First-principles data

[PBEsol] elemental chromium (Cr) (Im-3m): volume per atom = 11.2 Å^3/atom [lab value: volume 11.99 Å³/atom (diffraction)]
[SevenNet-0 (machine-learned potential)] SrCaTa2O6 (I-42m): volume per atom = 13.0 Å^3/atom
[LDA] Ga4 S3 Te3 (Immm), at 4 GPa: density of states within about 0.2 eV of the Fermi energy = 0.366 states/eV per atom
[PBEsol] Ru-Co-Ni-Pt compound Ru2CoNiPt4 (R-3m): ρ = 16.45 g/cm3, ⟨dNN⟩ = 2.545 Å, lattice parameter along the a axis = 4.276 Å, unit-cell edge length c = 21.04 Å, mean first-shell distance ⟨R⟩ for the Pt site = 2.759 Å
[PBEsol] AgLaO2 (P63/mmc): volume per atom = 18.9 Å^3/atom
[r2SCAN] Ca2Au2Pb (P4/mbm), +1% uniaxial strain along [110]: lattice parameter along the a axis = 8.049 Å, unit-cell edge length c = 3.880 Å, ρ = 9.002 g/cm3, ⟨dNN⟩ = 2.965 Å, shortest center-to-vertex distance in the Au coordination polyhedron = 2.794 Å, maximum first-shell Au–neighbour separation r_max = 3.201 Å [lab value: unstrained Ca2Au2Pb (P4/mbm): a = 8.038, c = 3.825 Å (293 K, diffraction)]
[r2SCAN+rVV10] Pt1 S2 Se2 Ti1 (C2/m), same cell size and shape as SnPtS2Se2: density of states within about 0.2 eV of the Fermi energy = 0.236 states/eV per atom
[PBE] tin silicide Sn5Si6 (C2/c), at 4 GPa: volume per atom = 21.3 Å^3/atom
[PBEsol] indium aluminum tin arsenide InAlSn4As2 (P-6m2): enthalpy of formation = 0.03 eV atom⁻¹
[PBEsol] indium monoantimonide (InSb) (R-3m), at 2 GPa: density of states within about 0.2 eV of the Fermi energy = 0.550 states/eV per atom, mean Fermi speed = 12.35 10⁵ m/s
[MEAM (force field)] rocksalt titanium(III) nitride (Fm-3m), (001) in-plane biaxial strain of +1.2% (remark: without LO-TO splitting): highest Γ-point phonon frequency = 492 cm^-1
[revPBE] gadolinium aluminum boride Gd3AlB (Pm-3m), same cell size and shape as Gd3AlC: net magnetic moment μ = 4.40 μB per atom
[rev-vdW-DF2] C1 Fe1 P1 (R-3m): net magnetic moment μ = 0.36 μB per atom
[PBEsol] orthorhombic MgGeN2 (Pna21), +0.75% biaxial strain in the (001) plane: lattice parameter along the a axis = 5.540 Å, lattice constant b = 6.670 Å, unit-cell edge length c = 5.148 Å, ρ = 4.363 g/cm3, ⟨dNN⟩ = 1.919 Å, shortest center-to-vertex distance in the N coordination polyhedron = 1.857 Å [lab value: MgGeN2 (Pna21): a = 5.502, b = 6.625, c = 5.184 Å (293 K, powder XRD, on the paper's own axes); unstrained MgGeN2 (Pna21): density 4.41 g/cm³ (X-ray density, X-ray powder diffraction)]
[PBEsol] niobium titanium oxide NbTi3O8 (R-3m), at 2.5 GPa: lattice parameter along the a axis = 3.426 Å, unit-cell edge length c = 33.04 Å, ρ = 5.406 g/cm3, ⟨dNN⟩ = 2.032 Å, mean Ti-site bond distance (CN = 8) = 2.090 Å
[PBEsol] magnesium cadmium mercury sulfide MgCdHg3S5 (Imm2): enthalpy of formation = -0.53 eV atom⁻¹
[PBEsol] cadmium titanium tin oxide CdTi2SnO6 (R3), shear strain of +5.4% between the [0001] and [11-20] directions: ⟨dNN⟩ = 1.957 Å, shortest center-to-vertex distance in the Ti coordination polyhedron = 1.875 Å, maximum first-shell Ti–neighbour separation r_max = 2.117 Å
[PBEsol] Mg-In compound Mg5In2 (C2/m), (100) in-plane biaxial strain of +3%: lattice parameter along the a axis = 15.55 Å, lattice constant b = 6.336 Å, unit-cell edge length c = 7.566 Å, ρ = 3.561 g/cm3, ⟨dNN⟩ = 2.978 Å, shortest center-to-vertex distance in the Mg coordination polyhedron = 2.962 Å
[PBEsol] lead chromium tungsten telluride Pb2CrWTe6, sheet: ⟨dNN⟩ = 2.762 Å, vertical distance between the top and bottom atoms = 3.525 Å, lattice parameter along the a axis = 6.970 Å, mean Pb-site bond distance (CN = 4) = 3.148 Å
[PBE+D3(BJ)] Al1 B3 N4 (P-6m2): lattice parameter along the a axis = 2.710 Å, ρ = 2.248 g/cm3, ⟨dNN⟩ = 1.564 Å
[PET-MAD-S 1.6 (machine-learned potential)] Ba2 Cl2 N2 Si1 (C2/m), at 2 GPa: volume per atom = 25.0 Å^3/atom
[LDA] Co-Cu compound CoCu (Pm-3m), same cell size and shape as CoPd: net magnetic moment μ = 0.78 μB per atom
[r2SCAN] cadmium mercury zinc sulfide CdHgZn3S5 (R3m), +1.6% (0001) biaxial strain, out-of-plane dimension fixed: conduction-band effective mass = 0.15 m₀
[PBEsol] Ru-Fe compound RuFe (Cm), (001) in-plane biaxial strain of -1% (remark: doubtful): maximum first-shell Fe–neighbour separation r_max = 2.647 Å, strain component in the direction normal to (001) = 0.878 %